DFT results

Zr2NbIn (P4/mmm) by r2SCAN → average volume per atom 21.3 Å^3/atom
orthorhombic platinum monogermanide by MACE-MPA-0 (machine-learned potential) → average volume per atom 16.8 Å^3/atom; vs measured: volume = 16.14 Å³/atom (diffraction)
monoclinic S5 Ta2 (C2/c) by PET-OMAD-S (machine-learned potential) → average volume per atom 20.4 Å^3/atom
monoclinic ordered Cd$_{0.4}$Hg$_{0.6}$Se$_{0.2}$Te$_{0.8}$ (C2) by LDA → average volume per atom 31.5 Å^3/atom
monoclinic ordered Ti$_{4}$Al$_{0.5}$Ga$_{2.5}$ (C2/m) by HSE06 → average volume per atom 15.6 Å^3/atom
chalcopyrite silver gallium selenide by r2SCAN → average volume per atom 24.9 Å^3/atom; vs measured: volume = 24.26 Å³/atom (diffraction)
monoclinic ordered In$_{0.2}$Ga$_{0.2}$Al$_{0.6}$Sb (Cm) by r2SCAN → average volume per atom 30.4 Å^3/atom
orthorhombic Au5 Ge6 Pd3 Sn2 Sr4 (Fmm2) by PET-OMAD-S (machine-learned potential) → average volume per atom 21.2 Å^3/atom
orthorhombic Co1 Ir2 Pt3 (Cmmm) by r2SCAN → average volume per atom 14.3 Å^3/atom
monoclinic Au2 Ni4 Sn7 (C2/m) by r2SCAN → average volume per atom 19.3 Å^3/atom
Nb2RhCo (P4/mmm) by PBEsol → average volume per atom 14.5 Å^3/atom
Hf3TiNi2Si4 (Amm2) by MACE-MPA-0 (machine-learned potential) → average volume per atom 15.1 Å^3/atom
orthorhombic Co2 Ge2 W1 (Fmmm) by r2SCAN+rVV10 → average volume per atom 13.1 Å^3/atom
orthorhombic Cu1 Hf1 Zn4 (Cmmm) by r2SCAN → average volume per atom 14.8 Å^3/atom
face-centered cubic platinum by EAM (force field) → average volume per atom 15.7 Å^3/atom; vs measured: volume = 15.08 Å³/atom (diffraction)
orthorhombic Mo1 Ti1 (Pmmn) by PBEsol → average volume per atom 15.7 Å^3/atom